{"formula": "KSc(CN2)2", "sg": "Pbcn", "case": "temperature: 300", "xc": "HSE06", "lattice thermal conductivity along c at 300 K by the Boltzmann equation in HSE06 [W/(m K)]": 2.85}
{"formula": "GaInPt₂Ta₂", "sg": "P4̄m2", "case": "temperature: 300", "xc": "HSE06", "lattice thermal conductivity along c at 300 K by the Boltzmann equation in HSE06 [W/(m K)]": 17.03}
{"formula": "BaGeSi", "sg": "Pmn2₁", "case": "temperature: 300", "xc": "HSE06", "lattice thermal conductivity along c at 300 K by the Boltzmann equation in HSE06 [W/(m K)]": 1.01}
{"formula": "Be₇O₈Zn", "sg": "P4̄m2", "case": "temperature: 300", "xc": "HSE06", "lattice thermal conductivity along c at 300 K by the Boltzmann equation in HSE06 [W/(m K)]": 20.36}
{"formula": "Sr3TeO6", "sg": "P21/c", "case": "temperature: 300", "xc": "HSE06", "lattice thermal conductivity along c at 300 K by the Boltzmann equation in HSE06 [W/(m K)]": 2.16}
{"formula": "AlKO₂", "sg": "Pna2₁", "case": "temperature: 300", "xc": "HSE06", "lattice thermal conductivity along c at 300 K by the Boltzmann equation in HSE06 [W/(m K)]": 2.60}
{"formula": "BeB4S7", "sg": "C2", "case": "temperature: 300", "xc": "HSE06", "lattice thermal conductivity along c at 300 K by the Boltzmann equation in HSE06 [W/(m K)]": 49.95}
{"formula": "calcite-type AlBO3", "sg": "R-3c", "case": "temperature: 300", "xc": "HSE06", "lattice thermal conductivity along c at 300 K by the Boltzmann equation in HSE06 [W/(m K)]": 40.58}
{"formula": "CuO₃Ta", "sg": "R3̄c", "case": "temperature: 300", "xc": "HSE06", "lattice thermal conductivity along c at 300 K by the Boltzmann equation in HSE06 [W/(m K)]": 6.18}
{"formula": "LiBO2", "sg": "Pna21", "case": "temperature: 300", "xc": "HSE06", "lattice thermal conductivity along c at 300 K by the Boltzmann equation in HSE06 [W/(m K)]": 38.66}
{"formula": "RbGa5SnP6", "sg": "P3m1", "case": "temperature: 300", "xc": "HSE06", "lattice thermal conductivity along c at 300 K by the Boltzmann equation in HSE06 [W/(m K)]": 2.31}
{"formula": "O₁₃Pb₄Sb₂Sn₂", "sg": "C222₁", "case": "temperature: 300", "xc": "HSE06", "lattice thermal conductivity along c at 300 K by the Boltzmann equation in HSE06 [W/(m K)]": 1.07}
{"formula": "O₂W", "sg": "P6₃/mmc", "case": "temperature: 300", "xc": "HSE06+D3", "lattice thermal conductivity along c at 300 K by the Boltzmann equation in HSE06 [W/(m K)]": 6.35, "rise in the lattice thermal conductivity in HSE06 at 300 K with one isotope of each element [%]": 8.2}
{"formula": "sphalerite TeZn", "case": "temperature: 300", "experiment": "thermal conductivity = 18 W/(m K) (300 K)", "xc": "HSE06", "lattice thermal conductivity along c at 300 K by the Boltzmann equation in HSE06 [W/(m K)]": 17.35, "rise in the lattice thermal conductivity in HSE06 at 300 K with one isotope of each element [%]": 3.8}
{"formula": "La₂LuO₁₂V₃", "sg": "C2/c", "case": "temperature: 300", "xc": "HSE06", "lattice thermal conductivity along c at 300 K by the Boltzmann equation in HSE06 [W/(m K)]": 2.36}
{"formula": "GaLiO₄Zn₂", "sg": "I4̄2m", "case": "temperature: 300", "xc": "HSE06", "lattice thermal conductivity along c at 300 K by the Boltzmann equation in HSE06 [W/(m K)]": 28.74}
{"formula": "TaBO4", "sg": "I41/amd", "case": "temperature: 300", "xc": "HSE06", "lattice thermal conductivity along c at 300 K by the Boltzmann equation in HSE06 [W/(m K)]": 55.76}
{"formula": "CdHgTe₂", "sg": "I4̄2d", "case": "temperature: 300", "xc": "HSE06", "lattice thermal conductivity along c at 300 K by the Boltzmann equation in HSE06 [W/(m K)]": 1.36}
{"formula": "F₆MgPd", "sg": "R3̄", "case": "temperature: 300", "xc": "HSE06", "lattice thermal conductivity along c at 300 K by the Boltzmann equation in HSE06 [W/(m K)]": 9.95}
{"formula": "AlMg₂O₆V", "sg": "R3", "case": "temperature: 300, grain: 20", "xc": "HSE06", "lattice thermal conductivity along c at 300 K by the Boltzmann equation in HSE06 [W/(m K)]": 7.76}
{"formula": "Os₂P₂Th", "sg": "Pnma", "case": "temperature: 300", "xc": "HSE06", "lattice thermal conductivity along c at 300 K by the Boltzmann equation in HSE06 [W/(m K)]": 11.10}
{"formula": "Pd2Al2O7", "sg": "C2/m", "case": "temperature: 300", "xc": "HSE06", "lattice thermal conductivity along c at 300 K by the Boltzmann equation in HSE06 [W/(m K)]": 24.10}
{"formula": "Ca₂NiO₆Pd", "sg": "C2/m", "case": "temperature: 300", "xc": "HSE06", "lattice thermal conductivity along c at 300 K by the Boltzmann equation in HSE06 [W/(m K)]": 19.31}
{"formula": "SiTe2", "sg": "I-42d", "case": "temperature: 300", "xc": "HSE06", "lattice thermal conductivity along c at 300 K by the Boltzmann equation in HSE06 [W/(m K)]": 3.31}
{"formula": "Cu₂O₂Pb", "sg": "C2/c", "case": "temperature: 300", "xc": "HSE06", "lattice thermal conductivity along c at 300 K by the Boltzmann equation in HSE06 [W/(m K)]": 3.07}
{"formula": "wurtzite GeSi", "sg": "P6₃mc", "case": "temperature: 300", "xc": "HSE06", "lattice thermal conductivity along c at 300 K by the Boltzmann equation in HSE06 [W/(m K)]": 101.52, "rise in the lattice thermal conductivity in HSE06 at 300 K with one isotope of each element [%]": 40.4}
{"formula": "GaInNi₂Ta₂", "sg": "P4̄m2", "case": "temperature: 300", "xc": "HSE06", "lattice thermal conductivity along c at 300 K by the Boltzmann equation in HSE06 [W/(m K)]": 12.16}
{"formula": "O₆Sc₁₀Se₉", "sg": "C2/m", "case": "temperature: 300", "xc": "HSE06", "lattice thermal conductivity along c at 300 K by the Boltzmann equation in HSE06 [W/(m K)]": 3.84}
{"formula": "Ag₂In₂SeTe₃", "sg": "C2", "case": "temperature: 300", "xc": "HSE06", "lattice thermal conductivity along c at 300 K by the Boltzmann equation in HSE06 [W/(m K)]": 1.60}
{"formula": "BeGa₄S₇", "sg": "C2", "case": "temperature: 300", "xc": "HSE06", "lattice thermal conductivity along c at 300 K by the Boltzmann equation in HSE06 [W/(m K)]": 12.78}
{"formula": "KMgBO3", "sg": "P213", "case": "temperature: 300", "xc": "HSE06", "lattice thermal conductivity along c at 300 K by the Boltzmann equation in HSE06 [W/(m K)]": 2.24}
{"formula": "Al2SiO5", "sg": "C2/c", "case": "temperature: 300", "experiment": "Al2SiO5 (sillimanite, Pnma): thermal conductivity = 9.09 W/(m K) (polycrystal, 298 K)", "xc": "HSE06", "lattice thermal conductivity along c at 300 K by the Boltzmann equation in HSE06 [W/(m K)]": 54.13}